Calculated properties

r2SCAN meta-GGA gives MgMn2Sb2 (P-3m1) an average volume per atom of 24.1 Å3/atom.

r2SCAN meta-GGA predicts that LiRa2(BO3)F2 (P-42_1m, No. 113) has an average volume per atom of 15.1 Å3/atom.

r2SCAN meta-GGA predicts that BaZrB2O6 (Pmn21) has an average volume per atom of 13.6 Å3/atom. Measurements on BaZrB2O6 (R3c) find a volume of 13.07 Å³/atom (diffraction).

r²SCAN+D4 predicts that TiMoS (P4/nmm) has an average volume per atom of 16.0 Å3/atom.

r2SCAN meta-GGA gives LaNi2Si2 (I4/mmm, No. 139) an average volume per atom of 16.3 Å3/atom.

r²SCAN+rVV10 predicts that BaTeI (P2_1/c, No. 14) has an average volume per atom of 39.3 Å3/atom.

vdW-DF3-opt2 predicts that α-tin monoxide (P4/nmm, No. 129) has an average volume per atom of 17.8 Å3/atom. Experiment gives it a volume of 18.13 Å³/atom (296 K, diffraction).

r2SCAN meta-GGA predicts that BeB2Se4 (P4_2/m, No. 84) has an average volume per atom of 28.3 Å3/atom.